{"compound": "alpha-Si3N4", "space_group": "P31c", "system": "+0.5% biaxial strain in the (0001) plane", "method": "DFT-PBE", "atomic volume [Å³/atom]": 10.8, "expt.": "unstrained Si3N4 (P31c): volume = 10.49 Å³/atom (diffraction)"}
{"compound": "GaAl₅As₆", "space_group": "No. 25", "system": "+1.5% biaxial strain in the (001) plane", "method": "PBE+D4", "calculated VBM–CBM gap [eV]": 1.22}
{"compound": "Ga₃NO₃", "space_group": "No. 166", "system": "-1% uniaxial strain along [11-20]", "method": "CHGNet 0.3.0 (machine-learned potential)", "atomic volume [Å³/atom]": 10.6}
{"compound": "Nb₄AsP₃", "space_group": "No. 5", "system": "+2.25% biaxial strain in the (010) plane", "method": "PET-MAD-S 1.6 (machine-learned potential)", "atomic volume [Å³/atom]": 16.8}
{"compound": "NbC", "space_group": "P-6m2", "system": "on the lattice of NbN", "method": "DFT (LDA)", "DOS near EF (about ±0.2 eV) [states/eV per atom]": 0.738, "average vF [10⁵ m/s]": 4.034}
{"compound": "TaNbSe₅", "space_group": "No. 8", "method": "DFT-PBEsol", "mean first-shell distance at the Se site [Å]": 2.547}
{"compound": "Cu₃Mn", "space_group": "No. 47", "method": "DFT-PBEsol", "remark": "not the ground state", "atomic volume [Å³/atom]": 11.9}
{"compound": "NbW", "space_group": "R-3m", "method": "DFT-PBEsol", "volumetric mass density [g/cm³]": 13.53, "mean nearest-neighbour distance [Å]": 2.785, "a [Å]": 2.785, "c-axis length [Å]": 15.16, "shortest distance between tungsten and a neighbouring atom [Å]": 2.785}
{"compound": "RhPtPb4", "space_group": "I422", "method": "DFT-PBE", "atomic volume [Å³/atom]": 23.7}
{"compound": "InAlN₂", "space_group": "No. 160", "system": "+0.8% uniaxial strain along [0001]", "method": "PBE+D3", "me* [mₑ]": 0.11}
{"compound": "Pb₂MoWO₈", "space_group": "No. 82", "system": "-1% uniaxial strain along [110]", "method": "DFT-PBE", "remark": "doubtful", "me* [mₑ]": 1.25}
{"compound": "Zn₂SSe", "space_group": "No. 156", "method": "BLYP", "E_form [eV per atom]": -0.84}
{"compound": "Ga₄Al₃N₄Sb₃", "space_group": "No. 8", "method": "MACE-MPA-0 (machine-learned potential)", "remark": "doubtful: it relaxed to a cell whose proportions differ from the given one's by over 8%; without LO-TO splitting", "ω_max(Γ) [1/cm]": 511}
{"compound": "Al₃NP₂", "space_group": "No. 156", "system": "-3% biaxial strain in the (0001) plane", "method": "DFT-PBE", "atomic volume [Å³/atom]": 16.4}
{"compound": "CuSn₃O₄", "space_group": "No. 99", "system": "+4.5% biaxial strain in the (100) plane", "method": "DFT (LDA)", "atomic volume [Å³/atom]": 16.3}
{"compound": "RbLi4La", "space_group": "P6/mmm", "system": "-2% uniaxial strain along [0001]", "method": "MACE-MPA-0 (machine-learned potential)", "atomic volume [Å³/atom]": 36.3}
{"compound": "In₂BAlN₄", "space_group": "No. 8", "method": "DFT-PBE", "atomic volume [Å³/atom]": 11.9}
{"compound": "Sc₅BN₆", "space_group": "No. 155", "method": "MACE-MPA-0 (machine-learned potential)", "G_VRH [GPa]": 52.21, "Hill-averaged Young's modulus [GPa]": 140.8, "Poisson's ratio (Hill)": 0.348, "longitudinal sound speed in the polycrystalline material [km s⁻¹]": 8.008, "shear sound speed (polycrystalline) [km s⁻¹]": 3.862, "Debye temperature derived from elastic moduli [K]": 554.9}
{"compound": "KBiRu₂O₆", "space_group": "No. 44", "method": "DFT (r2SCAN)", "DOS near EF (about ±0.2 eV) [states/eV per atom]": 0.288, "spin polarization around the Fermi energy [%]": -99.19, "highest spin magnetic moment among all atomic sites [μB]": 1.399}
{"compound": "BaZrTi₂O₇", "space_group": "No. 74", "method": "SevenNet-0 (machine-learned potential)", "E_form [eV per atom]": -3.03}
{"compound": "LiMnVF₆", "space_group": "No. 102", "system": "-2.25% biaxial strain in the (110) plane", "method": "DFT (r2SCAN)", "strain perpendicular to the (110) plane [%]": 1.295}
{"compound": "BaCu3Cr4O12", "space_group": "R-3", "method": "DFT (r2SCAN)", "highest spin magnetic moment among all atomic sites [μB]": 2.640}
{"compound": "SrCaMn₂Bi₄", "space_group": "No. 99", "system": "+2.4% uniaxial strain along [100], other dimensions held", "method": "DFT-PBEsol", "remark": "not the ground state; doubtful", "DOS near EF (about ±0.2 eV) [states/eV per atom]": 0.663}
{"compound": "SiGe₅N₈", "space_group": "No. 9", "method": "DFT (r2SCAN)", "atomic volume [Å³/atom]": 12.0}